Calculated properties

With DFT (LDA), we obtain for AlB3N3P [P3m1] (at 1 GPa) a density of states within about 0.2 eV of the Fermi level of 0.089 states/eV per atom.

Calculations on ferroelectric lithium metatantalate with RPBE yield a theoretical smallest direct gap of 3.768 eV. In experiments on it, the smallest direct gap is 4.9 eV (298 K).

With DFT (LDA), we obtain for half-Heusler CdCuSb a lowest optical phonon at the zone centre (negative if imaginary) of 130.0 cm⁻¹.

With DFT (r2SCAN), we obtain for In2Ca2O5 [Ima2, orthorhombic] (remark: doubtful) a hole mass (harmonic mean over directions) of 0.869 m_e.

Calculations on W3TaS8 [Cm, monoclinic] ((100) biaxial strain, ε_∥ = +2%, ε_⊥ = 0) with DFT (PBE) (remark: doubtful) yield a density of states within about 0.4 eV of the Fermi level of 0.216 states/eV per atom.

Calculations on AlInO3 [P63/mmc, hexagonal] ((10-10) biaxial strain, ε_∥ = +2%, ε_⊥ = 0) with DFT (r2SCAN) yield an energy relative to the unstrained cell of 12.19 meV/atom and a mean in-plane stress, positive in tension of 8.605 GPa.

Calculations on GaAl2Sb3 [Imm2] (+2.25% uniaxial strain along [010], other dimensions held) with DFT (PBEsol) yield a theoretical smallest direct gap of 0.692 eV.

With DFT (PBE), we obtain for potassium aluminium tetrafluoride [I-4m2, tetragonal] (+1.5% shear deformation between [100] and [001]) an energy relative to the unstrained cell of 0.030 meV/atom and a shear stress of 0.024 GPa.

With DFT (r2SCAN), we obtain for Ta4NbMo3C4 [Pm] a volume of 13 Å³ per atom.

Calculations on SnSi5Ge6 [Pmm2, orthorhombic] with AM05 (remark: doubtful: the gap is so narrow that the bands may be inverted) yield a mean electron mass of 0.27 electron masses.

Calculations on InSc2Y3N6 [Cm, monoclinic] with DFT (PBEsol) yield a volume of 13 Å³ per atom.

With DFT (PBEsol), we obtain for gamma-tin difluoride a lattice constant a of 5.050 Å, a lattice constant c of 8.181 Å, a density of 4.988 g/cm³ and a mean distance to the nearest neighbour of 2.127 Å. In the lab, SnF2 (monoclinic, C2/c) shows a density of 4.85 g/cm³.

With PBE+D3(BJ), we obtain for Mo2W2S5Te3 [Cm, monoclinic] (+1.5% (010) biaxial strain) a volume of 21 Å³ per atom.

With DFT (PBEsol), we obtain for TiNbSi2 [R-3m] an energy of formation of -0.4 eV per atom.

Calculations on SiSn [R3m, rhombohedral] with DFT (LDA) yield a density of states within about 0.2 eV of the Fermi level of 0.102 states/eV per atom.

Calculations on Zr4CN2 [I4/mmm, tetragonal] with DFT (PBEsol) yield a density of states within about 0.2 eV of the Fermi level of 0.507 states/eV per atom.

With DFT (PBEsol), we obtain for Cu [R-3m] a density of states within about 0.2 eV of the Fermi level of 0.300 states/eV per atom and a mean Fermi velocity of 10.24 10⁵ m/s.

Calculations on lanthanum oxyselenide [P-3m1, trigonal] with TPSS yield a theoretical band gap of 2.6 eV.

Calculations on PdCo [Pmmn, orthorhombic] (-0.75% (010) biaxial strain) with DFT (PBEsol) yield a volume of 13 Å³ per atom.

With SevenNet-l3i5+D3(BJ) (machine-learned potential), we obtain for TaLi2OF5 [P31, trigonal] a bulk modulus of 56 GPa.

With GFN1-xTB (tight binding), we obtain for 2H-WSe2 [P63/mmc] a hole mass (harmonic mean over directions) of 0.770 m_e, a shear modulus (Hill average) of 40.08 GPa, a Young's modulus (Hill average) of 96.75 GPa, an elastic constant C11 of 183.2 GPa and an elastic constant C12 of 24.09 GPa. When WSe2 (P63/mmc) is measured, the Young's modulus is 258.6 GPa (monolayer). When WSe2 (monolayer, P63/mmc) is measured, the hole mass is 0.45 m_e (monolayer, temperature dependence of Shubnikov-de Haas oscillation amplitude).

Calculations on InCuGdO4 [I4mm, tetragonal] with MACE-MPA-0 (machine-learned potential) yield a volume of 12 Å³ per atom.

With DFT (PBEsol), we obtain for Fe3Pt2Co3 [P-4m2] (+0.5% biaxial strain in the (001) plane) a density of states within about 0.2 eV of the Fermi level of 1.002 states/eV per atom, a spin polarisation near the Fermi level of -58.77 % and a largest spin moment on one atom of 2.716 μB.

Calculations on magnesium silicon nitride [R-3m, rhombohedral] with DFT (PBE) yield a lattice constant a of 2.849 Å, a lattice constant c of 14.67 Å, a density of 3.884 g/cm³ and a mean distance to the nearest neighbour of 1.998 Å. Experimentally, MgSiN2 (R-3m) has a = 2.838, c = 14.558 Å (powder). Experimentally, MgSiN2 (Pna21) has a density of 3.12 g/cm³ (X-ray density, X-ray powder diffraction).